First-principles data

LDA gives ordered Ge0.5Si0.5C [#187] a cell volume per atom of 14.4 Å^3/atom.
LAK gives Mg3SeTe2 [Imm2] (+0.75% biaxial strain in the (010) plane) a cell volume per atom of 32.0 Å^3/atom.
PBEsol gives CaZnGeSb2 [P-6m2] a cell volume per atom of 28.0 Å^3/atom.
CHGNet 0.3.0+D3(BJ) (machine-learned potential) gives CO2 [#180] (at p = 6 GPa) a cell volume per atom of 7.9 Å^3/atom. Measurements on CO2 (Pa-3) at ambient pressure find a volume of 14.82 Å³/atom (150 K, diffraction).
r2SCAN predicts that MoC [P4/nmm] (at 10 GPa) has a cell volume per atom of 10.1 Å^3/atom.
MACE-MPA-0 (machine-learned potential) predicts that TaRuO4 [#14] (uniaxially strained by +1.2% along [001]) has a cell volume per atom of 10.6 Å^3/atom.
LAK gives rock-salt YN [#225] a cell volume per atom of 15.0 Å^3/atom. In experiments on it, the volume is 14.65 Å³/atom (diffraction).
PBE+D3(BJ) predicts that tetradymite-type Sb2SeTe2 has a cell volume per atom of 29.7 Å^3/atom. In experiments on it, the volume is 30.32 Å³/atom (302 K, diffraction).
optB86b-vdW gives bcc Ta a cell volume per atom of 18.0 Å^3/atom. As measured, it has a volume of 18.01 Å³/atom (diffraction).
PBEsol predicts that ZrTi2O6 [#5] (under biaxial strain of +0.75% in the (100) plane) has a cell volume per atom of 21.3 Å^3/atom.
PBE predicts that ordered CGe0.5Si2.5 [#35] has a cell volume per atom of 15.3 Å^3/atom.
MACE-MPA-0 (machine-learned potential) predicts that HfZr3O8 [Pmmm] has a cell volume per atom of 13.2 Å^3/atom.
PBE predicts that YLuSc2O6 [#121] has a cell volume per atom of 12.5 Å^3/atom.
r²SCAN+D3(BJ) gives Hf2TiS3Se3 [#8] a cell volume per atom of 22.7 Å^3/atom.
PET-OMat-S (machine-learned potential) predicts that MnRuPt4Al2 [#166] has a cell volume per atom of 15.0 Å^3/atom.
PET-OMat-S (machine-learned potential) predicts that EuBi2O4Br [P4/mmm] (-2.4% biaxial strain in the (001) plane) has a cell volume per atom of 17.9 Å^3/atom. In experiments on unstrained EuBi2O4Br (P4/mmm), the volume is 17.46 Å³/atom (diffraction).